* hexagonal Ag1 Sn3 Zr5 (space group P63/mcm), gold substitutional on silver (AuAg), 1 in every 4 substituted: HSE06 density of states within about 0.4 eV of the Fermi level 0.579 states/eV per atom
* triclinic Ba1 Cu8 P4(100) slab (space group P-1), 15.1 Å thick: LDA work function 4.90 eV
* ScIrCoIn (space group F-43m), (110) surface, 6.7 Å film: vdW-DF work function 3.98 eV
* ScTa8 (space group I4/mmm): r²SCAN density of states within about 0.4 eV of the Fermi level 1.323 states/eV per atom
* rhombohedral Au (space group R-3m), neutral oxygen interstitial (O_i), cell size N_atoms = 27: HISS (remark: doubtful) density of states within about 0.4 eV of the Fermi level 0.178 states/eV per atom
* TiMo3S7Te (space group P3m1): r2SCAN+rVV10 density of states within about 0.4 eV of the Fermi level 0.183 states/eV per atom, spin polarisation near the Fermi level 34.44 %, largest spin moment on one atom 0.475 μB
* Ba5CaMg4 (space group P4/mmm), (101) surface, 16.7 Å film: BEEF-vdW (remark: doubtful: it includes the strain energy of another functional's geometry) surface energy 0.51 J/m2
* tetragonal Ge1 Mg2 Pt1 Sr1(100) slab (space group I4mm), 8.8 Å thick: HSE06 density of states within about 0.2 eV of the Fermi level 0.366 states/eV per atom
* tetragonal Co2 Ni1 W1 (space group I4/mmm): HSE06 (remark: doubtful: it includes the strain energy of another functional's geometry) formation energy 0.42 eV/atom
* rhombohedral Co1 S6 Ti3(11-20) slab (space group R-3), 5.7 Å thick: r²SCAN mean distance to the nearest neighbour 2.286 Å, distance between the film's outermost nuclei 5.515 Å, shortest distance between two atoms 2.237 Å
* orthorhombic Al5 Fe1 (space group Pmma): PBEsol lowest optical phonon at the zone centre (negative if imaginary) 101.2 cm⁻¹
* Ba2In3Bi2 (space group C2/m), (100) surface, 11.5 Å film: HSE12s (remark: doubtful: it includes the strain energy of another functional's geometry) surface energy 0.37 J/m2
* scheelite-type SrMoO4 (space group I41/a), Rh substituting for Mo, 25% Rh: LDA net spin moment of the cell 1 μB, largest spin moment on one atom 0.405 μB
* trigonal Ag1 Al2 Au2 Mg1(10-10) slab (space group P-3m1), 7.8 Å thick: BLYP (remark: doubtful: it includes the strain energy of another functional's geometry) surface energy 0.56 J/m2
* WMoTe4 (space group P-6m2), Se substituting for Te (next to 3 Mo), 1 in 16: r2SCAN+rVV10 lattice constant a 3.530 Å, lattice constant c 14.19 Å, mean distance from the doped site to its 3 nearest neighbours 2.551 Å, change in volume per atom -1.114 %
* trigonal O6 Ru2 Sr1(11-20) slab (space group P-31m), 7.9 Å thick: PBEsol calculated band gap 0.00 eV [experimental value: bulk O6 Ru2 Sr1 (P-31m): band gap 0.4 eV (single crystal, 10 K, Ru L3 RIXS)]
* orthorhombic Au3 Pt1 (space group Pmm2), neutral carbon interstitial (C_i), cell size N_atoms = 32: OFR2 density of states within about 0.4 eV of the Fermi level 0.401 states/eV per atom
* YBr3, neutral Br vacancy in a sheet, 32-atom cell: HSE06 (remark: doubtful: the cell's symmetry or starting geometry may have kept it from a lower structure) electron affinity 3.24 eV
* Zr6Al2GaN3 (space group C2/m): r²SCAN mean distance from Ga to its 12 nearest neighbours 3.102 Å, mean distance from Al to its 12 nearest neighbours 3.104 Å
* TlSe-type InGaTe2 (space group I4/mcm), Co substituting for In, 1 in 8: r²SCAN (remark: doubtful: the cell's symmetry or starting geometry may have kept it from a lower structure) mean distance from the doped site to its 10 nearest neighbours 3.397 Å
* ScSi2TaO8 (space group I-4), neutral Ta-on-Si antisite (site 1 of 2), 24-atom cell, from the pure elements: SCAN+rVV10 (remark: doubtful: it includes the strain energy of another functional's geometry) formation energy 1.85 eV
* cubic Au3 Na1 Te4 Zr1 (space group P-43m), neutral gold on the sodium site (AuNa), cell size N_atoms = 36: r²SCAN calculated widest gap near the Fermi level 0.721 eV, calculated gap between filled and empty levels 0.721 eV
* Cu5AlP (space group P4/mmm), neutral Cu vacancy (12-fold site), 28-atom cell, from the pure elements: r2SCAN+D3(BJ)-ATM formation energy 0.84 eV
* Pd7Ag2 (space group P-31m), (10-11) surface, 10.6 Å film: r²SCAN density of states within about 0.2 eV of the Fermi level 1.375 states/eV per atom